First-principles data

PBEsol+DMFT predicts that SrFeSn3 [I4mm] has a largest lasting moment of a d shell in the paramagnet of 1.213 μB, a largest instantaneous moment of a d shell of 2.043 μB and a mass enhancement of the quasiparticles of 2.017. PBEsol gives FeVSb2O8F2 [P-1] a density of 4.789 g/cm³, a mean distance to the nearest neighbour of 1.860 Å, a lattice constant a of 5.276 Å, a lattice constant b of 5.967 Å, a lattice constant c of 6.513 Å and a mean distance from the Sb site to its 4 nearest neighbours of 1.983 Å. HSE06 gives Hg₃Zn₄Te₇ [#160] a computed band gap of 0.75 eV. r²SCAN+D3(BJ) predicts that GeH₃BCl₅PSi [#11] (at 1 GPa) has a mean electron effective mass of 1.80 m_e. MACE-MPA-0 (machine-learned potential) predicts that PbSnSe₃ [#38] (remark: doubtful: it relaxed to a cell whose proportions differ from the given one's by over 8%) has a formation energy of -0.28 eV/atom. SevenNet-0 (machine-learned potential) gives Au2HgSiSTe3 [Cm] a formation energy of -0.17 eV/atom. r2SCAN gives Pb₂SnNb₃O₉ [#65] a density of states within about 0.4 eV of the Fermi level of 0.365 states/eV per atom. HSE06+D3(BJ) predicts that AuS [#194] has a computed band gap of 0.00 eV. PET-OMAD-S (machine-learned potential) predicts that ordered Zn₀.₂₅Cd₀.₇₅Se₀.₂₅Te₀.₇₅ [#160] has an elastic constant C44 of 13.37 GPa, a Poisson's ratio (Hill average) of 0.346, a longitudinal speed of sound in a polycrystal of 3.302 km/s, a transverse speed of sound in a polycrystal of 1.602 km/s and an elastic Debye temperature of 170.3 K. r²SCAN-L predicts that Ti₃NbSi₂ [#42] (remark: doubtful: it includes the strain energy of another functional's geometry) has a formation energy of -0.65 eV/atom. rSCAN gives Hf₄AlC₂Se [#187] a density of states within about 0.2 eV of the Fermi level of 0.180 states/eV per atom. GW (G0W0 from r²SCAN) gives tetragonal Pb₃O₄ (uniaxial strain ∥ [110]: -3.6%) a computed band gap of 2.14 eV. Experimentally, unstrained Pb3O4 (red lead, P42/mbc) has a band gap of 2.25 eV. BLYP gives BaZnGa2Cd [I-4m2] a density of states within about 0.2 eV of the Fermi level of 0.405 states/eV per atom. PBEsol predicts that LuAgSe₂ [#113] (remark: doubtful) has a static dielectric constant of 18.6. HSE06+D3 gives Sb4S3Se2Te [P3m1] (-1.5% uniaxial strain along [1-100]) a computed smallest direct gap of 0.768 eV, an energy relative to the unstrained cell of 1.345 meV/atom and a uniaxial stress, positive in tension of -1.081 GPa. ωB97X predicts that CrAs₂ [#187] has a volume of 16.1 Å³/atom. HSE06 predicts that In2AlAs2Sb [P-3m1] has a computed band gap of 0.00 eV. GLLB-SC gives GeCl₂Br₂ [#15] (at 6 GPa) a computed band gap of 4.89 eV. r2SCAN predicts that ZrNbFe₂P₂ [#31] has a longest distance from Fe to its first shell of neighbours of 2.462 Å. rVV10 gives ReSnTeS₂Se [#8] a formation energy of -0.28 eV/atom. HSEsol predicts that TaFeTe₂ [#156] (FM configuration) has a net magnetic moment of 0.25 μB/atom. PBE0 predicts that SnNb2O6 [C2/c] (+4.5% biaxial strain in the (001) plane) has a computed band gap of 3.43 eV. In the lab, unstrained SnNb2O6 (C2/c) shows an optical gap of 2.33 eV (roughly, with about 2.45 eV in most powders from a flux, at an unstated temperature, by diffuse reflectance). PBEsol predicts that SrPd₂O₆ [#162] has an elastic constant C33 of 96.86 GPa, an elastic constant C44 of 37.06 GPa, a Poisson's ratio (Hill average) of 0.344, a longitudinal speed of sound in a polycrystal of 5.131 km/s, a transverse speed of sound in a polycrystal of 2.499 km/s and an elastic Debye temperature of 349.7 K. MACE-MPA-0 (machine-learned potential) predicts that Ta₄Au [#69] (ε_biax = +1.6% in the (001) plane) has an energy relative to the unstrained cell of 6.619 meV/atom and a mean in-plane stress, positive in tension of 3.601 GPa.